Computed values

Q: What does WC give for a (0001) film of Sb (about 11 Å thick) (remark: doubtful)?
A: The density of states within about 0.2 eV of the Fermi level is 0.071 states/eV per atom.

Task: estimate the MACE-MPA-0 (machine-learned potential) result for the (100) face of tetragonal strontium hafnium oxide (I4/mcm) (5.7 Å film).
Answer: surface energy 1.0 J/m²

Task: estimate the PBEsol result for the (001) surface of BaMoS4 (I41/a) (4.1 Å film).
Answer: computed smallest direct gap 1.755 eV

Q: What does PBEsol give for the (001) face of InI (indium monoiodide) (Cmcm) (4.7 Å film)?
A: The electron affinity is 3.4 eV.

Task: estimate the LDA result for a phosphorus substitutional on selenium in a sheet of NbSe<sub>2</sub> (niobium(IV) selenide) (under +0.5% of biaxial strain in its plane, 4.17% P).
Answer: work function 5.6 eV

Task: estimate the PET-OMat-S (machine-learned potential) result for Ag<sub>2</sub>Cu<sub>3</sub>Al<sub>5</sub> intermetallic (C2/m).
Answer: bulk modulus 95 GPa

Task: estimate the MACE-MPA-0 (machine-learned potential) result for HfTiO4 (P21).
Answer: energy of formation -3.4 eV per atom
In experiments on HfTiO4 (orthorhombic alpha-PbO2 type, disordered, Pbcn), the formation enthalpy is -3.513 eV/atom (powder, 298 K, oxide-melt solution calorimetry with tabulated oxide enthalpies).

Q: What does PBE give for the (001) surface of rock-salt HfN (Fm-3m) (20.4 Å film)?
A: The work function is 2.2 eV.
Measurements on HfN (Fm-3m) find a work function of 3.7 eV.

Q: What does LDA give for the (11-20) TiAlO3 surface (R3c, rhombohedral) (9.8 Å film)?
A: The mean distance to the nearest neighbour is 1.852 Å, the distance between the film's outermost nuclei is 9.082 Å and the shortest distance between two atoms is 1.772 Å.

Task: estimate the PBEsol result for O<sub>4</sub>SeV (P2<sub>1</sub>/c).
Answer: largest spin moment on one atom 0.646 μB

Task: estimate the PBEsol result for L1₁-ordered CuPt.
Answer: density of states within about 0.4 eV of the Fermi level 0.495 states/eV per atom

Q: What does PBE give for the (010) face of gallium aluminum phosphide Ga<sub>2</sub>AlP<sub>3</sub> (Imm2) (5.8 Å film)?
A: The mean distance to the nearest neighbour is 2.359 Å, the distance between the film's outermost nuclei is 4.277 Å and the shortest distance between two atoms is 2.343 Å.